## WMo2Tc3Al [P4/mmm, no. 123]
PBEsol results
volume per atom: 15 Å³ per atom

## TaMo4N3 [P-6m2, no. 187]
r2SCAN results
net magnetic moment μ: 0.0 Bohr magnetons per atom

## BaV4O9 [P2/c, no. 13]
r²SCAN+U results
MFP above which phonons contribute half of κL at room temperature from the Boltzmann transport equation with r²SCAN+U: 21.9 nm
Γ_4ph/Γ_total of heat-carrying phonons at room temperature (r2SCAN+U, BTE): 8.4 %

## Ba3W2O9 [R-3c, no. 167]
r2SCAN results
density ρ: 7.35 g/cm^3
decomposition energy ΔEd (compound minus competing phases): -2 meV per atom
cohesive energy: 6.30 eV per atom

## zinc blende scandium phosphide
HSEsol results
computed lowest direct bandgap: 2.33 eV
density ρ: 2.48 g/cm^3
decomposition energy ΔEd (compound minus competing phases): 613 meV per atom
measured: ScP (Fm-3m): band gap 1.1 eV, density 3.28 g/cm³ (X-ray)

## wurtzite cadmium selenide [P63mc, no. 186], carriers: holes
full matrix elements in PBEsol, on HSE06's bands results
hole mobility calculated with full matrix elements: 44 cm²/Vs

## NaLi3CuAgSb2 [Pmm2]
r²SCAN+rVV10 results
ΔHf: -0.4 eV per atom

## La3VO6 [Cmc21], temperature: 300
HSE06 results
remark: without scattering by spins
lattice thermal conductivity along the most conductive direction at room temperature from the Boltzmann transport equation with HSE06: 2.99 W m⁻¹ K⁻¹
orientation-averaged phonon thermal conductivity at room temperature excluding phonon-isotope scattering (BTE with the HSE06 hybrid functional): 2.31 W m⁻¹ K⁻¹
κ_lat (a axis, 300 K, HSE06 BTE): 2.20 W m⁻¹ K⁻¹
lattice thermal conductivity κb at room temperature from HSE06 BTE calculations: 1.74 W m⁻¹ K⁻¹
κL,c (300 K, BTE, HSE06): 2.99 W m⁻¹ K⁻¹

## Hf3TiAl3 [P6mm, no. 183]
r²SCAN, at 300 K with vibrations results
mean atomic volume at room temperature (r²SCAN, lattice vibrations included): 18.45 Å³ per atom

## Nb2ReB2 [P4/mbm], (221) surface
PBEsol results
surface energy per unit area: 3.6 J/m2

## CrHfSbO6(011) slab [Pnc2, no. 30]
r²SCAN+U results
remark: may be polar
surface energy per unit area: 1.6 J/m2

## chalcopyrite BeGeN2
HSE06 results
computed band gap: 4.5 eV
measured: BeGeN2 (Pmc21): band gap 4.9 eV (powder, diffuse reflectance)